Computed values

| Compound | Space group | Theory | Result | measured |
|---|---|---|---|---|
| ZnInAsSe | R3m, #160 | Boltzmann equation in r2SCAN | relative coherence contribution to the lattice thermal conductivity at 300 K (BTE, r2SCAN) 0.95 %; lattice thermal conductivity anisotropy ratio κ_max/κ_min at 300 K (BTE, r2SCAN) 1.02; 300 K lattice thermal conductivity (LTC) in the lowest-κ direction from r2SCAN Boltzmann transport calculations 8.97 W m-1 K-1; ⟨Γ/ω⟩ (phonon BTE, r2SCAN, 300 K) 1.65 %; r²SCAN-calculated mean κph at 300 K 9.04 W m-1 K-1 | - |
| Ga2SiTe | I-42d, #122 | Boltzmann equation in r2SCAN | relative coherence contribution to the lattice thermal conductivity at 300 K (BTE, r2SCAN) 0.96 %; lattice thermal conductivity anisotropy ratio κ_max/κ_min at 300 K (BTE, r2SCAN) 1.13; 300 K lattice thermal conductivity (LTC) in the lowest-κ direction from r2SCAN Boltzmann transport calculations 10.91 W m-1 K-1; ⟨Γ/ω⟩ (phonon BTE, r2SCAN, 300 K) 0.58 %; r²SCAN-calculated mean κph at 300 K 11.84 W m-1 K-1 | - |
| CuIn3P2S2 | P-4m2, #115 | Boltzmann equation in r2SCAN | relative coherence contribution to the lattice thermal conductivity at 300 K (BTE, r2SCAN) 1.14 %; lattice thermal conductivity anisotropy ratio κ_max/κ_min at 300 K (BTE, r2SCAN) 1.32; 300 K lattice thermal conductivity (LTC) in the lowest-κ direction from r2SCAN Boltzmann transport calculations 6.64 W m-1 K-1; ⟨Γ/ω⟩ (phonon BTE, r2SCAN, 300 K) 1.67 %; r²SCAN-calculated mean κph at 300 K 8.06 W m-1 K-1 | - |
| LuZnAsO | P4/nmm | Boltzmann equation in r2SCAN | relative coherence contribution to the lattice thermal conductivity at 300 K (BTE, r2SCAN) 3.06 %; lattice thermal conductivity anisotropy ratio κ_max/κ_min at 300 K (BTE, r2SCAN) 2.74; 300 K lattice thermal conductivity (LTC) in the lowest-κ direction from r2SCAN Boltzmann transport calculations 2.23 W m-1 K-1; ⟨Γ/ω⟩ (phonon BTE, r2SCAN, 300 K) 2.84 %; r²SCAN-calculated mean κph at 300 K 4.8 W m-1 K-1 | - |
| orthorhombic strontium stannate | Pnma, #62 | Boltzmann equation in r2SCAN | relative coherence contribution to the lattice thermal conductivity at 300 K (BTE, r2SCAN) 9.37 %; lattice thermal conductivity anisotropy ratio κ_max/κ_min at 300 K (BTE, r2SCAN) 1.04; 300 K lattice thermal conductivity (LTC) in the lowest-κ direction from r2SCAN Boltzmann transport calculations 4.84 W m-1 K-1; ⟨Γ/ω⟩ (phonon BTE, r2SCAN, 300 K) 2.64 %; r²SCAN-calculated mean κph at 300 K 4.96 W m-1 K-1 | thermal conductivity 4.5 W/(m K) (polycrystal, 295 K) |
| Na2BaSi2O6 | P21 | Boltzmann equation in r2SCAN | relative coherence contribution to the lattice thermal conductivity at 300 K (BTE, r2SCAN) 27.48 %; lattice thermal conductivity anisotropy ratio κ_max/κ_min at 300 K (BTE, r2SCAN) 2.30; minimum over directions of the r2SCAN lattice thermal conductivity (LTC) at 300 K 0.94 W m-1 K-1; ⟨Γ/ω⟩ (phonon BTE, r2SCAN, 300 K) 4.10 %; r2SCAN BTE lattice thermal conductivity at 300 K, averaged over x, y and z 1.47 W m-1 K-1 | - |
| Na4MgSi2Se6 | C2, #5 | Boltzmann equation in r2SCAN | relative coherence contribution to the lattice thermal conductivity at 300 K (BTE, r2SCAN) 18.00 %; lattice thermal conductivity anisotropy ratio κ_max/κ_min at 300 K (BTE, r2SCAN) 1.51; minimum over directions of the r2SCAN lattice thermal conductivity (LTC) at 300 K 0.89 W m-1 K-1; ⟨Γ/ω⟩ (phonon BTE, r2SCAN, 300 K) 3.80 %; r2SCAN BTE lattice thermal conductivity at 300 K, averaged over x, y and z 1.11 W m-1 K-1 | - |
| Cu2MgSnS4 | I-42m | Boltzmann equation in r2SCAN+rVV10 | relative coherence contribution to the lattice thermal conductivity at 300 K (BTE, r2SCAN) 2.19 %; κ_lat anisotropy (most conductive over least conductive direction) at T = 300 K in r2SCAN with a dispersion correction 1.14; κ_lat along the lowest-conductivity axis (T = 300 K, r2SCAN+rVV10) 5.84 W m-1 K-1; mean fractional phonon linewidth ⟨Γ/ω⟩ at T = 300 K from vdW-corrected r²SCAN 3.1 %; r2SCAN BTE lattice thermal conductivity at 300 K, averaged over x, y and z 6.38 W m-1 K-1 | - |
| MgCdGe2P4 | I-4, #82 | Boltzmann equation in r2SCAN | relative coherence contribution to the lattice thermal conductivity at 300 K (BTE, r2SCAN) 0.54 %; lattice thermal conductivity anisotropy ratio κ_max/κ_min at 300 K (BTE, r2SCAN) 1.06; 300 K lattice thermal conductivity (LTC) in the lowest-κ direction from r2SCAN Boltzmann transport calculations 13.05 W m-1 K-1; ⟨Γ/ω⟩ (phonon BTE, r2SCAN, 300 K) 0.73 %; r2SCAN BTE lattice thermal conductivity at 300 K, averaged over x, y and z 13.61 W m-1 K-1 | - |
| HfGeO4 | I41/a | Boltzmann equation in r2SCAN | relative coherence contribution to the lattice thermal conductivity at 300 K (BTE, r2SCAN) 2.99 %; lattice thermal conductivity anisotropy ratio κ_max/κ_min at 300 K (BTE, r2SCAN) 1.42; minimum over directions of the r2SCAN lattice thermal conductivity (LTC) at 300 K 9.70 W m-1 K-1; ⟨Γ/ω⟩ (phonon BTE, r2SCAN, 300 K) 1.08 %; r2SCAN BTE lattice thermal conductivity at 300 K, averaged over x, y and z 12.46 W m-1 K-1 | - |
| Ag2GaBTe4 | I-4, #82 | Boltzmann equation in r2SCAN | relative coherence contribution to the lattice thermal conductivity at 300 K (BTE, r2SCAN) 8.00 %; lattice thermal conductivity anisotropy ratio κ_max/κ_min at 300 K (BTE, r2SCAN) 1.12; 300 K lattice thermal conductivity (LTC) in the lowest-κ direction from r2SCAN Boltzmann transport calculations 1.11 W m-1 K-1; ⟨Γ/ω⟩ (phonon BTE, r2SCAN, 300 K) 3.20 %; r2SCAN BTE lattice thermal conductivity at 300 K, averaged over x, y and z 1.20 W m-1 K-1 | - |
| InSnTe (indium tin telluride) | R-3m, #166 | Boltzmann equation in r2SCAN+rVV10 | relative coherence contribution to the lattice thermal conductivity at 300 K (BTE, r2SCAN) 0.78 %; ⟨Γ/ω⟩ (phonon BTE, r2SCAN, 300 K) 1.24 % | - |
| CdZn4Te5 (cadmium zinc telluride) | P3m1, #156 | Boltzmann equation in r2SCAN | relative coherence contribution to the lattice thermal conductivity at 300 K (BTE, r2SCAN) 2.22 %; lattice thermal conductivity anisotropy ratio κ_max/κ_min at 300 K (BTE, r2SCAN) 1.62; 300 K lattice thermal conductivity (LTC) in the lowest-κ direction from r2SCAN Boltzmann transport calculations 4.50 W m-1 K-1; ⟨Γ/ω⟩ (phonon BTE, r2SCAN, 300 K) 1.29 %; r2SCAN BTE lattice thermal conductivity at 300 K, averaged over x, y and z 6.35 W m-1 K-1 | - |
| orthorhombic magnesium germanium nitride | Pna21, #33 | Boltzmann equation in r2SCAN+rVV10 | relative coherence contribution to the lattice thermal conductivity at 300 K (BTE, r2SCAN) 0.39 %; lattice thermal conductivity anisotropy ratio κ_max/κ_min at 300 K (BTE, r2SCAN) 1.09; 300 K lattice thermal conductivity (LTC) in the lowest-κ direction from r2SCAN Boltzmann transport calculations 63.30 W m-1 K-1; ⟨Γ/ω⟩ (phonon BTE, r2SCAN, 300 K) 0.40 %; r2SCAN BTE lattice thermal conductivity at 300 K, averaged over x, y and z 66.37 W m-1 K-1 | - |
| perovskite lanthanum lutetium oxide | - | Boltzmann equation in r2SCAN | relative coherence contribution to the lattice thermal conductivity at 300 K (BTE, r2SCAN) 16.40 %; lattice thermal conductivity anisotropy ratio κ_max/κ_min at 300 K (BTE, r2SCAN) 1.04; minimum over directions of the r2SCAN lattice thermal conductivity (LTC) at 300 K 2.76 W m-1 K-1; ⟨Γ/ω⟩ (phonon BTE, r2SCAN, 300 K) 4.08 %; r2SCAN BTE lattice thermal conductivity at 300 K, averaged over x, y and z 2.81 W m-1 K-1 | - |
| BeSiAsP | Cc, #9 | Boltzmann equation in r2SCAN | relative coherence contribution to the lattice thermal conductivity at 300 K (BTE, r2SCAN) 0.09 %; lattice thermal conductivity anisotropy ratio κ_max/κ_min at 300 K (BTE, r2SCAN) 1.09; 300 K lattice thermal conductivity (LTC) in the lowest-κ direction from r2SCAN Boltzmann transport calculations 73.36 W m-1 K-1; r2SCAN average phonon linewidth-to-frequency ratio at 300 K 0.3 %; r2SCAN BTE lattice thermal conductivity at 300 K, averaged over x, y and z 76.01 W m-1 K-1 | - |
| Si2BP | I-42d, #122 | Boltzmann equation in r2SCAN | relative coherence contribution to the lattice thermal conductivity at 300 K (BTE, r2SCAN) 0.29 %; lattice thermal conductivity anisotropy ratio κ_max/κ_min at 300 K (BTE, r2SCAN) 1.02; 300 K lattice thermal conductivity (LTC) in the lowest-κ direction from r2SCAN Boltzmann transport calculations 161.73 W m-1 K-1; ⟨Γ/ω⟩ (phonon BTE, r2SCAN, 300 K) 0.19 %; r2SCAN BTE lattice thermal conductivity at 300 K, averaged over x, y and z 162.73 W m-1 K-1; direction-averaged κL (r2SCAN, 300 K, 20 nm grains) 15.5 W m-1 K-1 | - |
| La3GaO6 (lanthanum gallium oxide) | Cmc21, #36 | Boltzmann equation in r2SCAN | relative coherence contribution to the lattice thermal conductivity at 300 K (BTE, r2SCAN) 11.48 %; lattice thermal conductivity anisotropy ratio κ_max/κ_min at 300 K (BTE, r2SCAN) 1.65; minimum over directions of the r2SCAN lattice thermal conductivity (LTC) at 300 K 2.54 W m-1 K-1; ⟨Γ/ω⟩ (phonon BTE, r2SCAN, 300 K) 2.58 %; r2SCAN BTE lattice thermal conductivity at 300 K, averaged over x, y and z 3.23 W m-1 K-1 | - |
| gallium tantalate (GaTaO4) | C2/m, #12 | Boltzmann equation in r2SCAN | relative coherence contribution to the lattice thermal conductivity at 300 K (BTE, r2SCAN) 4.70 %; lattice thermal conductivity anisotropy ratio κ_max/κ_min at 300 K (BTE, r2SCAN) 1.59; minimum over directions of the r2SCAN lattice thermal conductivity (LTC) at 300 K 7.20 W m-1 K-1; ⟨Γ/ω⟩ (phonon BTE, r2SCAN, 300 K) 2.32 %; r2SCAN BTE lattice thermal conductivity at 300 K, averaged over x, y and z 9.02 W m-1 K-1 | - |
| Rb2SnTe5 (rubidium tin telluride) | I4/mcm, #140 | Boltzmann equation in r2SCAN+rVV10 | relative coherence contribution to the lattice thermal conductivity at 300 K (BTE, r2SCAN) 18.00 %; lattice thermal conductivity anisotropy ratio κ_max/κ_min at 300 K (BTE, r2SCAN) 1.84; 300 K lattice thermal conductivity (LTC) in the lowest-κ direction from r2SCAN Boltzmann transport calculations 0.52 W m-1 K-1; ⟨Γ/ω⟩ (phonon BTE, r2SCAN, 300 K) 2.80 %; mean phonon thermal conductivity κph at 300 K calculated using r2SCAN with van der Waals corrections 0.67 W m-1 K-1 | - |
| Mg2In2Te5 (magnesium indium telluride) | P-3m1, #164 | Boltzmann equation in r2SCAN+rVV10 | relative coherence contribution to the lattice thermal conductivity at 300 K (BTE, r2SCAN) 6.53 %; lattice thermal conductivity anisotropy ratio κ_max/κ_min at 300 K (BTE, r2SCAN) 3.50; 300 K lattice thermal conductivity (LTC) in the lowest-κ direction from r2SCAN Boltzmann transport calculations 0.63 W m-1 K-1; ⟨Γ/ω⟩ (phonon BTE, r2SCAN, 300 K) 5.22 %; mean phonon thermal conductivity κph at 300 K calculated using r2SCAN with van der Waals corrections 1.68 W m-1 K-1 | - |
| Sr5Al6O14 (strontium aluminum oxide) | Cmc21, #36 | Boltzmann equation in r2SCAN | relative coherence contribution to the lattice thermal conductivity at 300 K (BTE, r2SCAN) 21.35 %; ⟨Γ/ω⟩ (phonon BTE, r2SCAN, 300 K) 1.79 % | - |
| magnesium telluride (MgTe) | F-43m, #216 | Boltzmann equation in r2SCAN+rVV10 | relative coherence contribution to the lattice thermal conductivity at 300 K (BTE, r2SCAN) 0.73 %; lattice thermal conductivity anisotropy ratio κ_max/κ_min at 300 K (BTE, r2SCAN) 1.00; 300 K lattice thermal conductivity (LTC) in the lowest-κ direction from r2SCAN Boltzmann transport calculations 15.24 W m-1 K-1; ⟨Γ/ω⟩ (phonon BTE, r2SCAN, 300 K) 0.83 %; mean phonon thermal conductivity κph at 300 K calculated using r2SCAN with van der Waals corrections 15.2 W m-1 K-1 | - |
| barium calcium tungstate (Ba2CaWO6) | I4/m, #87 | Boltzmann equation in r2SCAN | relative coherence contribution to the lattice thermal conductivity at 300 K (BTE, r2SCAN) 24.59 %; lattice thermal conductivity anisotropy ratio κ_max/κ_min at 300 K (BTE, r2SCAN) 1.04; 300 K lattice thermal conductivity (LTC) in the lowest-κ direction from r2SCAN Boltzmann transport calculations 1.36 W m-1 K-1; ⟨Γ/ω⟩ (phonon BTE, r2SCAN, 300 K) 5.56 %; r²SCAN-calculated mean κph at 300 K 1.38 W m-1 K-1 | - |